DFT results

Li9Al4 [P-1], (110) surface, 8.7 Å film by GGA-PBE -> work function φ 3.53 eV
TaHf3Se7Te [#156], neutral vacant Se site (VSe) (site 1 of 7), vs. pure elements, 36 atoms/cell by r²SCAN (remark: doubtful: it includes the strain energy of another functional's geometry) -> formation energy E_f 3.89 eV
columbite TiO2(010) slab, film 11.0 angstroms in thickness by GGA-PBEsol -> surface formation energy 1.01 J/m2 [experimental value: TiO2 (rutile, P42/mnm): mean surface energy = 2.2 J/m² (anhydrous surface)]
ordered InSb0.75As0.25 [#215] by GGA-PBEsol -> lattice parameter a 6.417 Å, ρ 5.652 g/cc, mean NN distance 2.731 Å, average distance from In to its 4 nearest neighbors 2.780 Å
Cu5Ni(001) slab [#10], film 18.7 angstroms in thickness by SevenNet-0 (machine-learned potential) -> surface formation energy 1.17 J/m2
Pb3GeI8, 2D slab by PBE+D3 -> E_vac − E_VBM 6.11 eV
rock-salt LaSb [Fm-3m], (110) surface, 11.4 Å film by r²SCAN -> work function φ 3.57 eV
perovskite MnRbF3 [#221] by PBEsol+U (remark: not the ground state) -> net magnetic moment μ 1.00 μ_B/atom
SnGeS2Se2 [Pm], sheet, 2 layers by DFT-LDA (remark: doubtful) -> E_vac − E_VBM 6.22 eV
B1 ZnO by PBE+D3 -> average ε∞ 5.520, n∞ (orientational average) 2.349, birefringence Δn (ne − no) 0.000 [experimental value: ZnO (P63mc): electronic permittivity = 3.7, refractive index = 2.01 (at 633 nm); ZnO (zincite, P63mc): size of the birefringence = 0.016 (at 589 nm, uniaxial positive)]
YCaAsS(110) slab [#123], film 5.7 angstroms in thickness by GGA-PBEsol -> mean NN distance 2.805 Å, film thickness t from the outermost nuclear positions 2.984 Å, smallest interatomic separation 2.784 Å
RbAlF4 [P4/mbm] by GGA-PBEsol -> volume 13.9 Å³/atom [experimental value: volume = 13.84 Å³/atom (diffraction)]
MgGeBr6 [#146] by DFT-LDA (remark: doubtful: it includes the strain energy of another functional's geometry) -> ΔEf -1.15 eV atom⁻¹
SnTiSrBaO6 [#216] by rigid-ion Morse (force field) -> incompressibility 160 GPa
Heusler LuCu2In [Fm-3m], (110) surface, 4.6 Å film by GGA-PBE -> work function φ 3.72 eV
Al4CuRu [#97] by GGA-PBEsol (remark: without LO-TO splitting) -> ω_max(Γ) 367 1/cm
TiSnO4 [Cmmm], V substituting for Ti, 1 in 4 by DFT-LDA -> total magnetic moment per cell 1 Bohr magnetons, highest spin moment of any atom 0.878 Bohr magnetons
SnSi2GeO8 [#5] by PW91 -> reciprocal of the direction-averaged inverse hole effective mass 3.158 mₑ, mixing energy relative to SnSi3O8 and SnGe3O8 in the C2 structure 12.29 meV per atom
Sn2Zr2S4Te3Se, 2D slab by GGA-PBEsol (remark: doubtful) -> mixing enthalpy ΔH_mix with respect to ZrSnS2Se2 and ZrSnS2Te2 in the same 2D structure -4.243 meV per atom
ordered PdGe0.5Si0.5(100) slab [#31], film 5.2 angstroms in thickness by GGA-PBE -> density of states within about 0.2 eV of the Fermi energy 0.380 states/eV per atom
fcc Au by optB88-vdW -> volume 18.0 Å³/atom [experimental value: volume = 16.96 Å³/atom (diffraction)]
Al2Ga2ScHf3 [#12] by MACE-MPA-0 (machine-learned potential) -> ΔEf -0.40 eV atom⁻¹
HfTa2C3 [I4/mmm], B substituting for C (next to 4 Hf and 2 Ta), 1 in 15 by r²SCAN+D3(BJ) -> substitution energy 0.85 eV
HfTiN2BrCl [Pm] by optB88-vdW -> ΔEf -1.95 eV atom⁻¹
BiAlV(0001) slab [#151], film 4.8 angstroms in thickness by vdW-DF-cx -> net magnetic moment μ 0.04 μ_B/atom
GeSb2Te4 [#166], substitutional Sn on the Sb site (SnSb), sublattice concentration 1/8 by AM05 (remark: doubtful: it includes the strain energy of another functional's geometry) -> substitution energy -0.34 eV
TaMo3Se8 [Cm] by DFT-LDA -> density of states within about 0.4 eV of the Fermi energy 0.349 states/eV per atom
fergusonite NbYO4 by GGA-PBEsol -> lattice parameter a 6.996 Å, b lattice parameter 10.91 Å, lattice constant c 5.057 Å, ρ 5.630 g/cc, mean NN distance 1.952 Å, lattice parameter β (conventional cell) 131.3 degrees [experimental value: a = 7.645, b = 10.999, c = 5.317 Å (structure refinement by Weitzel & Schröcke, on the paper's own axes), density = 5.57 g/cm³ (β-fergusonite, calculated from cell)]
TaYBe2Si2 [#164] by LAK -> density of states within about 0.4 eV of the Fermi energy 0.191 states/eV per atom
BiSbSTe2 [#160] by r²SCAN+rVV10 -> calculated energy band gap 0.52 eV
MoSSe [#187] by DFT-LDA -> calculated max. energy gap near EF 0.656 eV, calculated energy gap between occupied and unoccupied states 0.656 eV [experimental value: MoSSe (P3m1): optical gap = 1.68 eV (film, 1 layer, photoluminescence)]
delta′-NbN(10-10) slab [#194], film 5.2 angstroms in thickness by GGA-PBEsol (remark: doubtful: it includes the strain energy of another functional's geometry) -> surface formation energy 2.53 J/m2